{"compound": "PbTiN2", "space_group": "P4/nmm", "method": "DFT (r2SCAN)", "lattice constant a [Å]": 3.889, "lattice constant c [Å]": 7.627, "density [g/cm³]": 8.150, "mean distance to the nearest neighbour [Å]": 2.055}
{"compound": "thortveitite-type indium pyrosilicate", "system": "+2.4% uniaxial strain along [100]", "method": "PET-OMat-S (machine-learned potential)", "volume [Å³ per atom]": 13, "experimental value": "unstrained In2Si2O7 (C2/m): volume = 11.89 Å³/atom (300 K, diffraction)"}